DFT results

Calculations on the (11-20) surface plane of CF2Y2 (space group P-3m1) (film thickness 10.9 Å) with HSE03+SOC (remark: doubtful: it includes the strain energy of another functional's geometry) yield a surface energy σ of 1.52 J m⁻².
Calculations on Ta at the Li position (site 2 of 2) in hexagonal dilithium peroxide (1 in every 16 substituted) with SCAN+rVV10 yield a calculated width of the largest electronic gap close to EF of 3.318 eV and a calculated electronic gap between occupied and empty levels of 0.000 eV. Measurements on undoped LiO (P63/mmc) find an optical gap of 3.0 eV (powder, 295 K, UV/Vis diffuse reflectance).